Calculated properties

MACE-MPA-0 (machine-learned potential) run on Mn2LaGe2 in I4/mmm, biaxial ε∥ = -4.5%, (001) plane finished: V/N = 18.0 A^3/atom
SevenNet-0 (machine-learned potential) run on Au2Th in P6/mmm, at 1.5 GPa finished: V/N = 22.5 A^3/atom; vs measured: Au2Th (P6/mmm) at ambient pressure: volume 22.25 Å³/atom (diffraction)
GGA-PBEsol run on rutile vanadium dioxide in P42/mnm, biaxial ε∥ = +2.4%, (001) plane finished: V/N = 9.9 A^3/atom; vs measured: unstrained VO2 (P42/mnm): volume 9.77 Å³/atom (diffraction)
GGA-PBEsol run on InSrAs in P3m1 finished: V/N = 29.1 A^3/atom
PET-MAD-S 1.6 (machine-learned potential) run on Rb2FCl in P4/mmm finished: V/N = 30.5 A^3/atom
PET-MAD-S 1.6 (machine-learned potential) run on InPd2 in P63/mmc finished: V/N = 16.7 A^3/atom
LDA run on RuCoAl2 in P4/mmm finished: V/N = 12.0 A^3/atom
RPBE run on CuAu-ordered In0.5Ga0.5Sb finished: V/N = 34.2 A^3/atom
MACE-MPA-0+D3(BJ) (machine-learned potential) run on Ge3Si3N8 in P-6 finished: V/N = 11.4 A^3/atom
PET-MAD-S 1.6 (machine-learned potential) run on Ge2Sb2Te5 in P-1, P-1 order with 61% unlike pairs finished: V/N = 31.9 A^3/atom
GGA-PBEsol run on Cr4BiLiO8 in I-4m2, uniaxial strain ε = +1.2% along [100] finished: V/N = 11.1 A^3/atom
GGA-PBEsol run on Ta3Ni2Si in Fd-3m, at 5 GPa finished: V/N = 13.8 A^3/atom